According to hybrid DFT (HSE06), MgCN2 [I-42d] has a calculated band gap of 5.2 eV. At the r2SCAN+rVV10 level, monoclinic CaCo<sub>2</sub>O<sub>4</sub> [P2<sub>1</sub>/m, monoclinic] shows a net magnetic moment of 0.0 μB per atom. According to anisotropic Eliashberg theory in r2SCAN, Mo2C [Pbcn] has a superconducting temperature by anisotropic Eliashberg theory in r2SCAN of 7.1 K. Experimentally, it has a superconducting temperature of 2.68 K (by resistivity, on a polycrystal). According to DFT (r2SCAN), hexagonal TaFe<sub>6</sub>Ge<sub>6</sub> [P6/mmm, hexagonal] has a net magnetic moment of 0.0 μB per atom.